Computed values

1. ScInAlN$_{3}$ [Cc]: LDA calculated band-gap energy 2.53 eV
2. alpha-Si3N4 [P31c]: PBE+D3(BJ) calculated band-gap energy 4.58 eV; vs experiment: optical gap 5.6 eV (powder, diffuse reflectance edge)
3. Ga2AsSb [P-4m2], at 3 GPa: PBEsol calculated band-gap energy 0.00 eV; vs experiment: GaAs0.5Sb0.5 (alloy, F-43m) at ambient pressure: band gap 0.81 eV
4. ordered Sn$_{0.5}$Si$_{0.5}$O$_{2}$ [C2], -3% equibiaxial strain in (100): HSE06@PBE calculated band-gap energy 4.68 eV
5. copper tungsten sulfide, sheet, uniaxial strain of +4% in the sheet plane, transverse to the shortest primitive vector, no Poisson relaxation: PBEsol calculated band-gap energy 1.51 eV
6. LuSnPBr [R3m], -0.75% [0001] uniaxial strain: LDA calculated band-gap energy 0.00 eV
7. aluminum nitride [Fm$\bar{3}$m]: GW (G0W0 from PBE) calculated band-gap energy 6.03 eV; vs experiment: AlN (hexagonal): band gap 6.2 eV (300 K, direct)
8. ordered Sr$_{0.5}$Ca$_{0.5}$F$_{2}$ [P4/nmm]: PBE0 calculated band-gap energy 9.95 eV
9. NaLuHf2O6 [Pmm2]: PBE calculated band-gap energy 3.21 eV
10. ordered Ge$_{0.25}$Si$_{0.75}$O$_{2}$ [P$\bar{4}$m2]: PBE calculated band-gap energy 4.63 eV
11. ordered WSe$_{1.5}$Te$_{0.5}$ [P3m1], P3m1 site ordering, fraction of unlike pairs = 6%: LDA calculated band-gap energy 0.69 eV
12. Li$_{2}$CuF$_{4}$ [P2$_{1}$/c]: PBE+U calculated band-gap energy 3.81 eV
13. copper gallium sulfide [P3m1]: HSEsol calculated band-gap energy 0.00 eV; vs experiment: CuGaS2 (phase not stated): band gap 2.4 eV (direct)
14. 6H-silicon carbide [P6$_{3}$mc]: r2SCAN calculated band-gap energy 2.39 eV; vs experiment: band gap 2.86 eV (6H, 298 K, indirect)
15. TaNb2ZrN4 [R3m]: LDA calculated band-gap energy 0.00 eV
16. Sn$_{3}$GeSi$_{8}$ [Cm]: RPBE calculated band-gap energy 0.00 eV